Computed values

CaNi4GeP2 in P4/mmm was studied in HSE06, where its bulk modulus B equals 144 GPa.
V<sub>3</sub>Pd in Cmmm was studied in PBEsol, where its bulk modulus B equals 208 GPa.
C40 CrSi2 in P6222 was studied in r2SCAN, where its bulk modulus B equals 219 GPa. Experimentally, CrSi2 (P6222) has a bulk modulus of 172 GPa (single crystal).
Within LDA, Sn<sub>2</sub>GePb<sub>9</sub> in P3m1 is found to have a bulk modulus B of 38 GPa.
In5PBi2Sb2 in C2/m was studied in r2SCAN, where its bulk modulus B equals 20 GPa.
Within SevenNet-0 (machine-learned potential), Ag<sub>2</sub>Pd<sub>3</sub>Zn in P4/mmm is found to have a bulk modulus B of 128 GPa.
SrMg<sub>3</sub>Ag<sub>2</sub> in P6/mmm was studied in PET-OMat-S (machine-learned potential), where its bulk modulus B equals 39 GPa.
Within PBEsol, low quartz (SiO<sub>2</sub>) is found to have a bulk modulus B of 29 GPa. Experimentally, it has a bulk modulus of 37 GPa (quartz, 298 K).